Calculations on L21 Ru2TiGe (temperature: 900, doping: 20) with r2SCAN yield a complexity factor with 10²⁰ electrons per cm³ at 900 K of 3.9, a ratio of the best axis's peak power factor with electrons at 900 K to the worst axis's at that doping of 1.0, a complexity factor with 10²⁰ holes per cm³ at 900 K of 2.4 and a ratio of the best axis's peak power factor with holes at 900 K to the worst axis's at that doping of 1.0. With HSE06, we obtain for FeF4 (I41md) a calculated least direct gap of 3.75 eV and a density of 3.41 g/cm³. With r2SCAN, we obtain for GdIr2B2 (I4/mmm) a volume of 14.3 Å³ per atom. Experiment gives GdIr2B2 (Fddd) a volume of 14.56 Å³/atom (diffraction). Calculations on N2S5O6 (P1) with r2SCAN+D4 yield a density of 2.20 g/cm³ and an energy above competing phases of 264 meV/atom. Calculations on Mn2PN3 (Cmc2_1) with r2SCAN+rVV10 yield an energy of formation of -0.73 eV per atom. With r2SCAN, we obtain for RbTa(BO3)2 (R-3m) a bulk modulus of 69 GPa. With r2SCAN+U, we obtain for NaMnZr2F11 (C2/m) an energy of formation of -3.73 eV per atom. Calculations on CsCl-type quicklime with r2SCAN yield a density of 3.81 g/cm³ and an energy above competing phases of 477 meV/atom. Measurements on CaO (lime, cubic, Fm-3m) find a density of 3.3 g/cm³. Calculations on K2PtH4 (I4/mmm) with r2SCAN yield a net moment of 0.00 μB per atom. Calculations on SrY2BeO5 (I4/mcm) with PBE yield a net moment of 0.00 μB per atom. Calculations on Rb2CoSe2F (P-3m1) with HSE06 yield a calculated least direct gap of 1.95 eV. Calculations on InMoF4 (I4_1md) with r2SCAN+U yield a largest atomic moment of 1.65 μB, a magnetisation of 0.00 T and a lead of parallel spins over the best other order of -25 meV per magnetic atom. With r2SCAN+rVV10, we obtain for La4IrBr5 (C2/m) a density of 5.62 g/cm³, an energy above competing phases of 33 meV/atom, a cohesive energy of 4.98 eV/atom and a states at Fermi level of 0.35 per eV per atom. With HSE06, we obtain for K2CuAlP2 (P42/m) an energy of formation of -0.54 eV per atom. With PBE, we obtain for CsCu3S2 (P-3m1) a volume of 28.6 Å³ per atom. With r2SCAN, we obtain for CsCl-type thallium(I) iodide (Pm-3m) an energy of formation of -0.74 eV per atom. Measurements on TlI (Cmcm) find a formation enthalpy of -123.8 kJ/mol (298 K). Calculations on Li5Fe3O8 (C2/m) with r2SCAN+U yield an energy of formation of -1.85 eV per atom. Calculations on ScRuBe4 (P-6m2) (non-spin-polarized) with r2SCAN yield a volume of 11.9 Å³ per atom. Calculations on Li2Fe4S7 (P1) with PBEsol yield a calculated least direct gap of 0.10 eV. With G₀W₀@r2SCAN, before the exciton, we obtain for K2TlAc3Se6 (C2/m) a calculated band gap by G0W0, before the exciton of 3.53 eV. Calculations on CsCr2F5 (C2/m) with r2SCAN+U yield a net moment of 0.50 μB per atom. With PBEsol, we obtain for Sm3BiN (Pm-3m) an energy to lift an f electron into the empty bands, in the Hubbard-I limit of 5.3 eV. With PBE, we obtain for DyRh2Si2 (I4/mmm) (remark: 4f moments left out) a net moment of 0.00 μB per atom. With r2SCAN, we obtain for Y3Au4In2 (Amm2) a density of 10.62 g/cm³, an energy above competing phases of 17 meV/atom, a cohesive energy of 4.30 eV/atom and a states at Fermi level of 0.59 per eV per atom. With r2SCAN+rVV10, we obtain for HfTiTe (C2/m) (non-spin-polarized) a density of 8.86 g/cm³, a cohesive energy of 5.24 eV/atom and a states at Fermi level of 0.49 per eV per atom. With PBEsol, we obtain for LaAlF6 (R-3m) an energy of formation of -3.81 eV per atom. Calculations on zinc thioaluminate (R-3m) with r2SCANh yield a net moment of 0.00 μB per atom. Calculations on PdAg (Fd-3m) with r2SCAN yield a bulk modulus of 143 GPa. With r2SCAN+U, we obtain for Ba3MnRu2O9 (R-3m) an energy of formation of -2.27 eV per atom. Calculations on CaCu2O3 (Cmmm) with r2SCAN linear response yield a magnon bandwidth by linear response of 444 meV, a Curie-Weiss temperature by linear response of -296 K, a magnon speed by linear response of 215.7 km/s and a mean-field Néel temperature by linear response of 487 K. With r2SCAN, we obtain for Mg2RuH4 (Cmcm) a net moment of 0.00 μB per atom. Calculations on RbBi2IF6 (Imm2) with r2SCAN yield an electronic permittivity by r2SCAN of 3.16.